Simulation summary

GeSi2N4 [Pm] by PBE0@PBE => calculated maximum gap around the Fermi energy 6.073 eV, calculated E$_{gap}$ (HOMO-LUMO) 6.073 eV
HgZn3S4 [P-4m2], neutral Hg-on-Zn antisite (site 1 of 2), under +1.2% of biaxial strain in the (001) plane (on the ordered crystal's own axes), 32-atom cell by HSE06@PBE => calculated maximum gap around the Fermi energy 2.116 eV, calculated E$_{gap}$ (HOMO-LUMO) 2.116 eV
GeSb$_{2}$Te$_{4}$, point defect $\mathrm{V_{Sb}}$ (q = 0) (site 1 of 2) in a sheet, 28-atom cell by DFT-LDA => calculated maximum gap around the Fermi energy 0.467 eV, calculated E$_{gap}$ (HOMO-LUMO) 0.000 eV
GeMg$_{4}$O$_{8}$Si [P3m1], point defect $\mathrm{V_{Mg}}$ (q = 0) (site 2 of 2), 28-atom cell by revPBE => calculated maximum gap around the Fermi energy 3.720 eV, calculated E$_{gap}$ (HOMO-LUMO) 0.000 eV
Y2Sc2InN5 [R-3m], neutral Sc vacancy, 30-atom cell by DFT (PBEsol) (remark: doubtful: the moment doesn't fit the electron count, so bands are partly filled on this k-mesh) => calculated maximum gap around the Fermi energy 1.240 eV, calculated E$_{gap}$ (HOMO-LUMO) 0.000 eV
Al$_{4}$AsP$_{3}$ [I$\bar{4}$2m], under -0.5% of biaxial strain in the (001) plane by r2SCAN meta-GGA => calculated maximum gap around the Fermi energy 1.700 eV, calculated E$_{gap}$ (HOMO-LUMO) 1.700 eV
Bi$_{3}$GeScTe$_{7}$ [P3m1] by DFT-LDA => calculated maximum gap around the Fermi energy 0.777 eV, calculated E$_{gap}$ (HOMO-LUMO) 0.777 eV
Cd$_{2}$GeLi$_{4}$O$_{8}$Si [Pm], point defect $\mathrm{V_{Li}}$ (q = 0) (site 1 of 2), 32-atom cell by HSEsol => calculated maximum gap around the Fermi energy 3.690 eV, calculated E$_{gap}$ (HOMO-LUMO) 0.164 eV, net spin magnetic moment per cell 1 μ_B, largest local spin magnetic moment μ$_{spin}$ 0.382 μ_B
C$_{5}$Si$_{4}$Sn [P3m1] by revPBE+D3(BJ) => calculated maximum gap around the Fermi energy 0.607 eV, calculated E$_{gap}$ (HOMO-LUMO) 0.607 eV
GeHfO$_{4}$ [C2/c], point defect $\mathrm{Ge_{Hf}}$ (q = 0), 24-atom cell by HSE06@PBE => calculated maximum gap around the Fermi energy 3.617 eV, calculated E$_{gap}$ (HOMO-LUMO) 3.617 eV
Li$_{2}$O$_{2}$Pd [Immm] by r2SCAN0 => calculated maximum gap around the Fermi energy 4.169 eV, calculated E$_{gap}$ (HOMO-LUMO) 4.169 eV
BiSb3Se2Te4, neutral Se vacancy (next to 2 Bi and 4 Sb) in a sheet, 20-atom cell by PBE+D3 => calculated maximum gap around the Fermi energy 0.378 eV, calculated E$_{gap}$ (HOMO-LUMO) 0.378 eV
SSeW, two-dimensional crystal by DFT (PBE) => calculated maximum gap around the Fermi energy 1.697 eV, calculated E$_{gap}$ (HOMO-LUMO) 1.697 eV
AlInP$_{2}$ [P$\bar{4}$m2] by HSE06@PBE => calculated maximum gap around the Fermi energy 2.293 eV, calculated E$_{gap}$ (HOMO-LUMO) 2.293 eV [experimental value: Al0.5In0.5P (alloy, F-43m): smallest direct gap = 2.61 eV (film, 6e+17 carriers per cm³, p-type cladding layer in laser structure, photoreflectance)]
orthorhombic perovskite LaO$_{3}$Sc, point defect $\mathrm{Bi_{La}}$, 1 in 8 by PBEsol0 => calculated maximum gap around the Fermi energy 5.809 eV, calculated E$_{gap}$ (HOMO-LUMO) 5.809 eV [experimental value: undoped LaO3Sc (Pnma): band gap = 6.0 eV (onset of optical conductivity)]
Ru4GeSi3 [R3] by PBE0@PBE => calculated maximum gap around the Fermi energy 1.298 eV, calculated E$_{gap}$ (HOMO-LUMO) 1.298 eV
YScAl2N4 [P2/m] by HSE06 hybrid DFT => calculated maximum gap around the Fermi energy 1.784 eV, calculated E$_{gap}$ (HOMO-LUMO) 1.784 eV
Br$_{2}$GeI$_{2}$Sn [P2/m], point defect $\mathrm{Bi_{Sn}}$, 1 in 4 by r2SCAN meta-GGA => calculated maximum gap around the Fermi energy 1.520 eV, calculated E$_{gap}$ (HOMO-LUMO) 0.000 eV
MnO$_{4}$Se [Cmcm] by B3LYP (remark: not the ground state) => calculated maximum gap around the Fermi energy 2.531 eV, calculated E$_{gap}$ (HOMO-LUMO) 2.531 eV, largest local spin magnetic moment μ$_{spin}$ 4.132 μ_B [experimental value: ordered moment = 4.76 μB (α, NiSO4 type, for Mn, 5 K, neutron diffraction)]
Hf$_{2}$N$_{8}$Si$_{3}$Zr [P1], point defect $\mathrm{Si_{Hf}}$ (q = 0) (site 1 of 2), 28-atom cell by DFT (PBE) => calculated maximum gap around the Fermi energy 2.357 eV, calculated E$_{gap}$ (HOMO-LUMO) 2.357 eV
AlGa$_{4}$InSb$_{6}$ [P3m1] by r2SCAN meta-GGA => calculated maximum gap around the Fermi energy 0.209 eV, calculated E$_{gap}$ (HOMO-LUMO) 0.209 eV
PtS$_{2}$, point defect $\mathrm{S_{Pt}}$ (q = 0) in a sheet, 36-atom cell by HSE06 hybrid DFT => calculated maximum gap around the Fermi energy 1.599 eV, calculated E$_{gap}$ (HOMO-LUMO) 1.599 eV
Ge$_{2}$SeSnTe$_{2}$ [P3m1] by DFT (PBE) => calculated maximum gap around the Fermi energy 0.325 eV, calculated E$_{gap}$ (HOMO-LUMO) 0.325 eV
GaAl2N3 [Cmc21] by HSE06@PBE => calculated maximum gap around the Fermi energy 4.725 eV, calculated E$_{gap}$ (HOMO-LUMO) 4.725 eV [experimental value: GaAl2N3 (alloy, P63mc): band gap = 4.87 eV (film, optical transmittance and reflectance)]
F$_{6}$NiZr [Fm$\bar{3}$m], point defect $\mathrm{Cr_{Ni}}$, 1 in 4 by r2SCAN+rVV10 (remark: doubtful: the moment doesn't fit the electron count, so bands are partly filled on this k-mesh) => calculated maximum gap around the Fermi energy 2.314 eV, calculated E$_{gap}$ (HOMO-LUMO) 0.000 eV
Ga$_{2}$InN$_{6}$Sc$_{3}$ [P3m1] by r2SCAN+rVV10 => calculated maximum gap around the Fermi energy 1.466 eV, calculated E$_{gap}$ (HOMO-LUMO) 1.466 eV
AlAs$_{3}$Ga$_{2}$ [Cm] by HSE06 hybrid DFT => calculated maximum gap around the Fermi energy 1.596 eV, calculated E$_{gap}$ (HOMO-LUMO) 1.596 eV
AgLaO$_{2}$ [R$\bar{3}$m], point defect $\mathrm{Hf_{La}}$, 1 in 7 by optB88-vdW => calculated maximum gap around the Fermi energy 2.463 eV, calculated E$_{gap}$ (HOMO-LUMO) 0.000 eV
C$_{3}$Ga$_{3}$Sc [P6$_{3}$/mmc] by PBE0 => calculated maximum gap around the Fermi energy 1.762 eV, calculated E$_{gap}$ (HOMO-LUMO) 1.762 eV
AsGa$_{3}$InP$_{3}$ [P3m1] by rSCAN => calculated maximum gap around the Fermi energy 0.928 eV, calculated E$_{gap}$ (HOMO-LUMO) 0.928 eV
YGaO3 [R32] by DFT (PBE) => calculated maximum gap around the Fermi energy 3.252 eV, calculated E$_{gap}$ (HOMO-LUMO) 3.252 eV
alpha-B [R$\bar{3}$m], point defect $\mathrm{V_{B}}$ (q = 0) (7-fold site), 48-atom cell by r2SCAN meta-GGA => calculated maximum gap around the Fermi energy 0.824 eV, calculated E$_{gap}$ (HOMO-LUMO) 0.000 eV [experimental value: undoped B (phase not stated): band gap = 1.55 eV (298 K)]